Simulation summary

According to HSE06 hybrid DFT, triclinic Mg3PbZn2S6 [P1] (in the Mg3HgZn2S6 lattice) has a computed smallest direct gap of 2.787 eV.

At the HSE06+D3(BJ) level, rhombohedral PtN2O2 [R-3m] (+2.4% uniaxial deformation along [1-100], cell otherwise fixed) shows a computed smallest direct gap of 3.699 eV and a median energy of the optical transitions of 6.918 eV.

According to HSE06 hybrid DFT, trigonal InGa2Al3P6 [P3m1] has a computed smallest direct gap of 2.014 eV and a hole mass (harmonic mean over directions) of 0.386 m_e.

According to evGW@r2SCAN, triclinic In2GaBNP3 [P1] (+2% (010) biaxial strain) has a computed smallest direct gap of 0.671 eV.

In experiments on SiO2 (P42/mnm), the optical gap is 8.75 eV (single crystal, 290 K, optical absorption threshold). According to GGA-PBEsol, coesite (silica) [C2/c] has a computed smallest direct gap of 5.749 eV.

At the HSE06 hybrid DFT level, monoclinic YNbSe4 [C2/c] (+2.25% (100) biaxial strain) shows a computed smallest direct gap of 0.935 eV.

According to HISS, C7H4Cl2O [P21] (+1.5% biaxial strain in the (001) plane) has a computed smallest direct gap of 4.266 eV.

At the CAM-B3LYP level, CdAuF5 [P-1] (-0.75% biaxial strain in the (001) plane) shows a computed smallest direct gap of 7.872 eV.